First-principles data

We ran HSEsol on lead (I4/mmm, #139) and found that its calculated energy band gap is 0.00 eV. When Pb (Fm-3m) is measured, the band gap is 0 eV (a metal, no gap). We ran vdW-DF on SrCd₅Bi₄ (P3̄m1, #164) and found that its DOS near E_F (about ±0.2 eV) is 0.269 states/eV per atom. When Sr₄In₄AsP₃ (Pm, #6) is calculated with DFT-r2SCAN, the DOS near E_F (about ±0.4 eV) is 0.171 states/eV per atom. We ran DFT-r2SCAN on CaTiCl5 (C2/c) and found that its heat of formation is -2.21 eV/atom. When hexagonal cadmium selenide (sheared by +2.25% between the [112̄0] and [0001] axes) is calculated with DFT-PBEsol, the directionally averaged hole effective mass (harmonic mean) is 0.165 m0, the strain energy per atom is 0.572 meV atom⁻¹ and the shearing stress (τ) is 0.290 GPa. When unstrained CdSe (P63mc) is measured, the hole mass is 0.6 m_e (density-of-states). We ran DFT-r2SCAN on Hf₂MoSiC₄ (P3m1, #156) (P3m1 ordered phase, 30% dissimilar pairs) and found that its crystallographic density D_x is 8.031 g/cc, its avg. NN distance r_NN is 2.006 Å, its lattice constant a is 3.356 Å and its lattice parameter c is 22.43 Å. When Li3SbS4 (I4/mmm) (at 4.5 GPa) is calculated with r2SCAN+D4 (remark: doubtful: the average over energy may be far from the value at the Fermi level itself, and can even change the other way), the DOS near E_F (about ±0.2 eV) is 0.434 states/eV per atom. We ran MS-PBEl on Ti₂GaC MAX phase (-1.2% [0001] uniaxial strain) and found that its DOS near E_F (about ±0.2 eV) is 0.338 states/eV per atom, its strain energy per atom is 1.340 meV atom⁻¹ and its uniaxial stress σ (positive in tension) is -3.112 GPa. We ran DFT-HSE06 on CdAlSbTe (R3m, #160) and found that its calculated minimum direct band gap is 1.584 eV. When BaNpO3 (Pm-3m) is calculated with DFT-r2SCAN, the heat of formation is -3.35 eV/atom. We ran PBEsol0+SOC on Na₂TiWN₄ (I4̄, #82) (remark: without LO-TO splitting) and found that its highest Γ-point phonon frequency is 1035 cm^-1. When Bi₄Sn₃O₁₂ (I4/mmm, #139) is calculated with MS1 (remark: doubtful: it includes the strain energy of another functional's geometry), the heat of formation is -1.28 eV/atom. When Nb₂CrFe₃ (P6₃/mmc, #194) is calculated with DFT-PBEsol, the elastic modulus C13 is 169.7 GPa, the elastic modulus C33 is 369.8 GPa, the elastic modulus C44 is 90.17 GPa, the largest atomic spin magnetic moment is 0.722 Bohr magnetons, the ν_VRH is 0.322 and the speed of sound (longitudinal, polycrystalline) is 6.548 km/s. When V₂MoCrN₄ (P6̄m2, #187) is calculated with DFT (LDA), the DOS near E_F (about ±0.2 eV) is 0.496 states/eV per atom. When Nb₆MoRh (Pmmm, #47) is calculated with DFT-PBEsol (remark: doubtful: the k-mesh, or the interpolation on it, may be too coarse), the DOS near E_F (about ±0.2 eV) is 0.621 states/eV per atom. We ran rVV10 on TiSnTaS6 (P3m1) (+1% uniaxial strain along [11-20]) and found that its volume is 21.2 A^3/atom. We ran r2SCAN+D3(BJ) on C₁₀H₈As₃O₆Nb (C2, #5) and found that its volume is 13.5 A^3/atom. When Rb₂AgTlF₆ (C2/m, #12) (-2% [100] uniaxial strain) is calculated with GLLB-SC, the calculated energy band gap is 3.18 eV. When Heusler MnCo2Si (Fm-3m) is calculated with SevenNet-0 (machine-learned potential), the heat of formation is -0.45 eV/atom. Experiment gives it a formation enthalpy of -169.6 kJ/mol (powder, 298 K, high-temperature direct synthesis calorimetry). When PdAgZnAl (P4̄3m, #215) is calculated with HSEsol, the DOS near E_F (about ±0.4 eV) is 0.243 states/eV per atom. We ran DFT-HSE06 on argyrodite Li₆PO₅Br and found that its electron effective mass m* is 0.54 m0. When IrSeBr (Pmmn, #59) (pressurized to 3 GPa) is calculated with r2SCAN+D3(BJ), the lattice constant a is 3.690 Å, the b lattice parameter is 4.847 Å, the lattice parameter c is 7.231 Å, the crystallographic density D_x is 9.016 g/cc, the avg. NN distance r_NN is 2.468 Å and the min. Se–1NN distance is 2.440 Å. We ran DFT-PBEsol on ZrCr₂AlC₂ (P6₃/mmc, #194) and found that its elastic modulus C13 is 103.1 GPa, its elastic modulus C33 is 313.6 GPa, its elastic modulus C44 is 115.4 GPa, its largest atomic spin magnetic moment is 1.009 Bohr magnetons, its ν_VRH is 0.223 and its speed of sound (longitudinal, polycrystalline) is 7.317 km/s. When C₆H₄BrNO (P2₁/c, #14) (pressurized to 6 GPa) is calculated with r2SCAN+D3(BJ)-ATM, the electron effective mass m* is 2.38 m0. When Zr₂MnIn (P4/mmm, #123) is calculated with PET-OMat-S (machine-learned potential), the frequency of the lowest Γ-point optical mode (negative values denote imaginary frequencies) is 90.36 cm^-1. When Co4RhNi (P-6m2) is calculated with HSEsol, the DOS near E_F (about ±0.2 eV) is 0.314 states/eV per atom, the spin polarization around the Fermi energy is -15.97 % and the largest atomic spin magnetic moment is 2.201 Bohr magnetons. When NaLa₂O₃H (Immm, #71) is calculated with TASK, the directionally averaged hole effective mass (harmonic mean) is 3.571 m0. We ran PBEsol+SOC on CoNi (R3̄m, #166) (remark: doubtful: it includes the strain energy of another functional's geometry) and found that its total energy with respect to the P4/nmm structure is 8.48 meV atom⁻¹. When CuMnO2 (P-1) (-1% uniaxial strain along [100]) is calculated with DFT-PBEsol, the calculated energy band gap is 0.44 eV. We ran DFT-r2SCAN on Zr₄SiN₅ (R3̄m, #166) (pressurized to 2 GPa) and found that its volume is 11.2 A^3/atom. We ran DFT-HSE06 on Cs₂KSnOF₅ (I4mm, #107) (-1.6% [110] uniaxial strain) and found that its calculated minimum direct band gap is 4.735 eV, its strain energy per atom is 1.100 meV atom⁻¹ and its uniaxial stress σ (positive in tension) is -0.975 GPa. We ran DFT-PBEsol on In₂Ag₂Sn₃ (I4/mmm, #139) and found that its volume is 22.9 A^3/atom.